Computed values

crystal	symmetry	functional	volume per atom [A^3/atom]	lab value
α-Sr	-	r2SCAN+rVV10	56.2	volume 56.32 Å³/atom (diffraction)
monoclinic HgSe	C2/c, no. 15	r2SCAN+rVV10	27.6	HgSe (F-43m): volume 27.98 Å³/atom (diffraction)
cubic SrLaCrGeO₆	F4̄3m, no. 216	r2SCAN+rVV10	11.3	-
orthorhombic Pd₃Tl	Pmm2, no. 25	r²SCAN	16.6	Pd3Tl (I4/mmm): volume 16.11 Å³/atom (diffraction)
monoclinic Ba₄Zr₄Al₁₄Te	P2/m, no. 10	r²SCAN	27.7	-
tetragonal Sr₄TiO₆	I4/mmm, no. 139	r²SCAN	15.1	-
pyrite-type CuSe₂	-	r²SCAN	19.2	CuSe2 (Pnnm): volume 19.43 Å³/atom (diffraction)
monoclinic HfMo₆S₁₄I₄Br₂Cl₆	C2/m, no. 12	r2SCAN+D4	27.9	-